{"compound": "Hf₅ZrN₆", "space_group": "P-6m2", "system": "-3.6% (11-20) biaxial strain", "method": "RPBE", "electronic density of states near the Fermi level (within about 0.4 eV) [states/eV per atom]": 0.210}
{"compound": "NbW₂CN₂", "space_group": "C2", "method": "DFT (PBEsol)", "lattice constant a [Å]": 6.354, "b lattice parameter [Å]": 5.019, "lattice constant c [Å]": 4.063, "density [g/cm^3]": 13.43, "average nearest-neighbour interatomic distance [Å]": 2.183, "lattice angle β of the conventional cell [°]": 107.3}
{"compound": "MnFeNi₂", "space_group": "Pmmm", "system": "-2% (001) biaxial strain", "method": "DFT (PBEsol)", "magnetic moment per atom [μB/atom]": 0.00}
{"compound": "ZrSnTe4", "system": "sheet", "method": "DFT (PBEsol)", "average nearest-neighbour interatomic distance [Å]": 2.887, "distance between the outermost atomic planes [Å]": 3.569, "lattice constant a [Å]": 3.901, "b lattice parameter [Å]": 7.118, "mean Te-site bond distance (CN = 3) [Å]": 2.916}
{"compound": "WMo2S6", "system": "sheet, +2.4% biaxial strain in its plane", "method": "revPBE", "theoretical lowest direct bandgap [eV]": 1.564}
{"compound": "Cu2ZnPbS4", "space_group": "I-42m", "method": "DFT-LDA", "atomic volume [Å3/atom]": 19.6}
{"compound": "Mo₂Cr₂CN₃", "space_group": "P3m1", "method": "DFT (PBEsol)", "atomic volume [Å3/atom]": 9.0}
{"compound": "YGaBN₃", "space_group": "Cm", "method": "DFT (PBEsol)", "mean Y-site bond distance (CN = 4) [Å]": 2.239}
{"compound": "WSSe", "space_group": "P-3m1", "method": "optB88-vdW", "atomic volume [Å3/atom]": 19.8}
{"compound": "LaY₂", "space_group": "P-6m2", "method": "DFT (PBE)", "atomic volume [Å3/atom]": 34.3}
{"compound": "Si₂GeSn", "space_group": "P-4m2", "system": "-1.2% (001) biaxial strain", "method": "GFN1-xTB (tight binding)", "strain energy [meV per atom]": 2.169, "average in-plane stress (tensile positive) [GPa]": -1.164}
{"compound": "Li₂MoF₆", "space_group": "P4₂/mnm", "system": "constrained to the Li₂CrF₆ lattice", "method": "DFT (PBEsol)", "magnetic moment per atom [μB/atom]": 0.22}
{"compound": "B2 CoFe", "space_group": "Pm-3m", "method": "DFT (PBEsol)", "average Fermi velocity [10⁵ m/s]": 4.009, "spin polarization near E_F [%]": -55.24, "largest local spin magnetic moment μ_spin [μB]": 2.766, "relative total energy (P2/c phase taken as zero) [meV per atom]": -58.59, "measured": "ordered moment 2.9 μB (for Fe, ordered alloy, neutron diffraction and magnetometer)"}
{"compound": "Hf₃TiSe₈", "space_group": "Cmmm", "method": "WC", "remark": "doubtful", "electronic density of states near the Fermi level (within about 0.4 eV) [states/eV per atom]": 0.497}
{"compound": "Mn2Ni4MgGa", "space_group": "R-3m", "method": "MACE-MPA-0 (machine-learned potential)", "c44 [GPa]": 41.89, "Voigt-Reuss-Hill Poisson ratio ν_VRH": 0.358, "longitudinal wave speed c_L in a polycrystal [km s⁻¹]": 5.228, "shear sound speed (polycrystalline) [km s⁻¹]": 2.458, "Debye temperature derived from elastic moduli [K]": 353.2}
{"compound": "V", "space_group": "Im-3m", "system": "+0.5% biaxial strain in the (110) plane", "method": "EAM (force field)", "atomic volume [Å3/atom]": 14.0, "measured": "unstrained V (Im-3m): volume 13.94 Å³/atom (diffraction)"}